As measured, HfO2 (phase not stated) has a formation enthalpy of -273.6 kcal/mol (298.15 K, combustion calorimetry). Within DFT (LDA), anatase hafnium dioxide is found to have a formation energy of -3.83 eV per atom.
Within SevenNet-l3i5 (machine-learned potential), MnFe2Al [I4/mmm] is found to have a formation energy of -0.24 eV per atom.
Within DFT-PBE, MgHfSb$_2$ [R$\bar{3}$m] (remark: doubtful: it includes the strain energy of another functional's geometry) is found to have a formation energy of -0.31 eV per atom.
Nb$_4$VC$_5$ [R$\bar{3}$m] was studied in optB88-vdW (remark: doubtful: it includes the strain energy of another functional's geometry), where its formation energy equals -0.62 eV per atom.
VWO$_5$ [Pmn2$_1$] was studied in DFT-PBEsol, where its formation energy equals -2.24 eV per atom.
GaCdInO$_4$ [R3m] was studied in DFT-PBEsol, where its formation energy equals -1.58 eV per atom.
Ge$_4$N$_4$SO [Cm] was studied in SevenNet-0+D3(BJ) (machine-learned potential), where its formation energy equals -0.44 eV per atom.
Within DFT (r2SCAN), ZnAsS [Pnma] is found to have a formation energy of -0.39 eV per atom.
Within DFT-PBEsol, Cd$_4$Pd$_3$AuPb$_4$ [C222] is found to have a formation energy of -0.18 eV per atom.
HgZnAsI [P3m1] was studied in PBE+D3(BJ), where its formation energy equals -0.22 eV per atom.
AuAg$_2$Sn [Ama2] was studied in SevenNet-l3i5 (machine-learned potential), where its formation energy equals -0.04 eV per atom.
In experiments on NbSn0.3333 (alloy, Pm-3n), the formation enthalpy is -21.59 kJ/mol (298 K, Knudsen effusion mass spectrometry at high temperature). Within MS2, niobium stannide (Nb$_3$Sn) [Pm$\bar{3}$m] is found to have a formation energy of -0.19 eV per atom.